{"compound": "Ag₂La₂O₁₀Ti₃", "space_group": "I4/mmm, No. 139", "method": "r2SCAN, of the electrons alone", "index of refraction": 2.362, "Δn": 0.010}
{"compound": "ThGeO4", "space_group": "Cmcm", "method": "r2SCAN, of the electrons alone, at long wavelengths", "index of refraction": 1.909, "Δn": 0.069, "experiment": "ThGeO4 (I41/amd): refractive index 1.954 (at 589 nm, along c, polarizing microscope)"}
{"compound": "AuLuO₂", "space_group": "R3̄m, No. 166", "method": "r2SCAN, of the electrons alone, at long wavelengths", "index of refraction": 2.334, "Δn": 0.152}
{"compound": "CaZrF₆ (calcium hexafluorozirconate)", "space_group": "P4₂/m, No. 84", "method": "PBEsol, of the electrons alone, at long wavelengths", "index of refraction": 1.601, "Δn": 0.022}
{"compound": "Cs₂ZrF₆ (cesium hexafluorozirconate)", "space_group": "P3̄m1, No. 164", "method": "r2SCAN, of the electrons alone, at long wavelengths", "index of refraction": 1.501, "Δn": 0.025}
{"compound": "M-type LuTaO4", "space_group": "C2/c", "method": "r2SCAN, of the electrons alone, at long wavelengths", "index of refraction": 2.099, "Δn": 0.120}
{"compound": "NaO₃RbSi", "space_group": "Pna2₁, No. 33", "method": "r2SCAN, of the electrons alone, at long wavelengths", "index of refraction": 1.596, "Δn": 0.013}
{"compound": "KCN₂H", "space_group": "Cm, No. 8", "method": "r2SCAN, of the electrons alone, at long wavelengths", "index of refraction": 1.517, "Δn": 0.329}
{"compound": "MgZrO3", "space_group": "R3c", "method": "r2SCAN, of the electrons alone, at long wavelengths", "index of refraction": 2.004, "Δn": 0.038}
{"compound": "La₅O₁₂Sc₃", "space_group": "P1̄, No. 2", "method": "r2SCAN, of the electrons alone, at long wavelengths", "index of refraction": 2.132, "Δn": 0.060}
{"compound": "Cs₃GaO₆W", "space_group": "P1, No. 1", "method": "r2SCAN, of the electrons alone, at long wavelengths", "index of refraction": 1.601, "Δn": 0.034}
{"compound": "Au₂CuKS₂", "space_group": "P2₁/m, No. 11", "method": "PBEsol, of the electrons alone, at long wavelengths", "index of refraction": 2.644, "Δn": 0.719}
{"compound": "Ca₃In₂N₄", "space_group": "C2/m, No. 12", "method": "r2SCAN, of the electrons alone, at long wavelengths", "index of refraction": 2.576, "Δn": 0.055}
{"compound": "NbO₁₅P₅", "space_group": "C2, No. 5", "method": "r2SCAN, of the electrons alone, at long wavelengths", "index of refraction": 1.658, "Δn": 0.054}
{"compound": "As₂K₂Pt", "space_group": "Cmcm, No. 63", "method": "r2SCAN, of the electrons alone, at long wavelengths", "index of refraction": 2.862, "Δn": 0.923}
{"compound": "BCaLuO₄", "space_group": "P2₁/m, No. 11", "method": "r2SCAN, of the electrons alone, at long wavelengths", "index of refraction": 1.786, "Δn": 0.061}